Simulation summary

formula & symmetry & functional & remark & result & experiment \\
\hline
Nd2Te3 & Pnma & B3LYP & 4f levels left out & calculated minimum direct band gap 1.13 eV & Nd2Te3 (Th3P4 type, I-43d): band gap = 0.6 eV \\
EuZn₂P₂ & #164 & vdW-DF2 & - & lattice constant a 4.232 Å; c lattice constant 7.061 Å & a = 4.087 Å (trigonal CaAl2Si2-type, experimental lattice parameter from earlier work) \\